Computed values

At the GGA-PBE level, HgCd3S3Se (P3m1) shows an orientationally averaged effective hole mass (harmonic average) of 0.154 m0, an arithmetic mean of the Voigt and Reuss shear moduli of 16.26 GPa, a VRH Young's modulus of 44.00 GPa, a C11 of 73.50 GPa and a C12 of 42.20 GPa. At the GGA-PBE level, Ge2Sn3SiN8 (Pm) (+0.75% biaxial strain in the (100) plane) (remark: doubtful) shows an orientationally averaged effective hole mass (harmonic average) of 2.171 m0. According to GLLB-SC, TiZrHfPb<sub>3</sub>O<sub>9</sub> (P3m1, no. 156) ((0001) biaxial strain, ε = -1%) has an orientationally averaged effective hole mass (harmonic average) of 0.785 m0. At the r²SCAN level, K2SnBr3I3 (Fmm2) (remark: doubtful) shows an orientationally averaged effective hole mass (harmonic average) of 0.862 m0. According to GFN1-xTB (tight binding), PbSi<sub>4</sub>C<sub>7</sub> (P-6, no. 174) has an orientationally averaged effective hole mass (harmonic average) of 0.441 m0. At the GGA-PBEsol level, ZnHgS<sub>2</sub> (P3m1, no. 156) shows an orientationally averaged effective hole mass (harmonic average) of 0.172 m0, an arithmetic mean of the Voigt and Reuss shear moduli of 22.31 GPa, a VRH Young's modulus of 60.20 GPa, a C11 of 91.12 GPa and a C12 of 50.83 GPa. According to rev-vdW-DF2, Mo<sub>2</sub>WS<sub>4</sub>Se<sub>2</sub> (P3m1, no. 156) (uniaxially strained by +1.5% along [1-100]) has an orientationally averaged effective hole mass (harmonic average) of 0.892 m0, an energy relative to the unstrained structure of 2.444 meV/atom and an applied uniaxial stress (σ > 0 for tension) of 2.859 GPa. According to PBE+D3(BJ), Zn<sub>2</sub>SSe (P-4m2, no. 115) ((110) biaxial strain, ε = +1.5%) has an orientationally averaged effective hole mass (harmonic average) of 0.303 m0, an energy relative to the unstrained structure of 2.255 meV/atom and an average in-plane normal stress (+ tensile, − compressive) of 1.158 GPa. At the DFT-LDA level, CdZnS2 (P3m1) (+3% biaxial strain in the (0001) plane) shows an orientationally averaged effective hole mass (harmonic average) of 0.329 m0. At the GGA-PBE level, PtRb<sub>2</sub>C<sub>2</sub> (P-3m1, no. 164) (in the Cs<sub>2</sub>PtC<sub>2</sub> lattice) (remark: doubtful) shows an orientationally averaged effective hole mass (harmonic average) of 0.464 m0. At the DFT-LDA level, Sc4AlGaN6 (C2/m) shows an orientationally averaged effective hole mass (harmonic average) of 0.547 m0. At the GFN1-xTB (tight binding) level, WS2 (P63/mmc) (+2.4% uniaxial strain along [11-20]) shows an orientationally averaged effective hole mass (harmonic average) of 0.609 m0, an energy relative to the unstrained structure of 5.552 meV/atom and an applied uniaxial stress (σ > 0 for tension) of 4.217 GPa. As measured, WS2 (single layer, P63/mmc) has a hole mass of 0.4 m_e (monolayer, film, 110 K, ARPES). At the mBJ level, WGeO4 (Pnna) (+1% biaxial strain in the (010) plane) (remark: doubtful) shows an orientationally averaged effective hole mass (harmonic average) of 3.958 m0. According to vdW-DF-cx, LaYSc2O6 (Cm) (+2% biaxial strain in the (001) plane) has an orientationally averaged effective hole mass (harmonic average) of 1.652 m0. According to PBEsol+U, HfZrGe2O8 (I-4) (remark: doubtful) has an orientationally averaged effective hole mass (harmonic average) of 1.429 m0. According to DFT-LDA, Al2TeSe (Cm) has an orientationally averaged effective hole mass (harmonic average) of 0.366 m0. At the PBE+D3 level, rutile tin(IV) oxide (uniaxially strained by +2% along [100]) shows an orientationally averaged effective hole mass (harmonic average) of 1.762 m0. At the GGA-PBEsol level, phenacite-type trigermanium tetranitride (remark: doubtful) shows an orientationally averaged effective hole mass (harmonic average) of 5.751 m0. At the mBJ level, hexagonal GaInO<sub>3</sub> (P6<sub>3</sub>/mmc, no. 194) ((0001) biaxial strain, ε = +2%) shows an orientationally averaged effective hole mass (harmonic average) of 1.862 m0. According to PBE+D3(BJ), W2Mo2S3Se5 (Pm) (-2.4% biaxial strain in the (001) plane) has an orientationally averaged effective hole mass (harmonic average) of 1.051 m0, an energy relative to the unstrained structure of 17.91 meV/atom and an average in-plane normal stress (+ tensile, − compressive) of -6.481 GPa. According to LAK, SnTiCd<sub>2</sub>O<sub>6</sub> (R3, no. 146) ((0001) biaxial strain, ε = +2%) (remark: doubtful) has an orientationally averaged effective hole mass (harmonic average) of 1.629 m0. According to WC, SrBa<sub>2</sub>TeO<sub>6</sub> (R-3, no. 148) (remark: doubtful) has an orientationally averaged effective hole mass (harmonic average) of 3.992 m0. At the RPBE level, 21R-carborundum (+2% biaxial strain in (0001), no Poisson relaxation) shows an orientationally averaged effective hole mass (harmonic average) of 0.510 m0. In the lab, unstrained SiC (α, P63mc) shows a hole mass of 1 m_e (weighted average). According to r²SCAN, Li8GeO6 (P63cm) (+1.5% uniaxial strain along [1-100]) has an orientationally averaged effective hole mass (harmonic average) of 2.343 m0, an energy relative to the unstrained structure of 0.839 meV/atom and an applied uniaxial stress (σ > 0 for tension) of 1.914 GPa. According to GGA-PBEsol, ZrHf<sub>2</sub>GeO<sub>8</sub> (Amm2, no. 38) (remark: doubtful) has an orientationally averaged effective hole mass (harmonic average) of 1.696 m0. At the PW91 level, CdLi<sub>2</sub>SiTe<sub>4</sub> (I-4, no. 82) (strained +6.75% in shear between [100] and [001]) shows an orientationally averaged effective hole mass (harmonic average) of 0.407 m0. According to GGA-PBE, Al<sub>2</sub>PAs (Cm, no. 8) ((001) biaxial strain, ε = +1.6%) has an orientationally averaged effective hole mass (harmonic average) of 0.288 m0, an energy relative to the unstrained structure of 5.689 meV/atom and an average in-plane normal stress (+ tensile, − compressive) of 2.540 GPa. According to DFT-LDA, FeOCl-type titanium nitride bromide ((001) biaxial strain, ε = -1.5%) (remark: doubtful) has an orientationally averaged effective hole mass (harmonic average) of 0.287 m0. According to GGA-PBEsol, GeTi<sub>3</sub>O<sub>8</sub> (P312, no. 149) (remark: doubtful) has an orientationally averaged effective hole mass (harmonic average) of 1.716 m0. According to r²SCAN+D3(BJ)-ATM, Zn<sub>2</sub>MgCd<sub>3</sub>O<sub>6</sub> (P31m, no. 157) has an orientationally averaged effective hole mass (harmonic average) of 0.553 m0. According to GGA-PBE, W<sub>2</sub>S<sub>3</sub>Te (Pmc2<sub>1</sub>, no. 26) (-3.6% strain along the [100] axis, no transverse cell relaxation) has an orientationally averaged effective hole mass (harmonic average) of 1.083 m0. At the GGA-PBEsol level, GeSi<sub>3</sub>O<sub>8</sub> (P2/m, no. 10) shows an orientationally averaged effective hole mass (harmonic average) of 1.279 m0.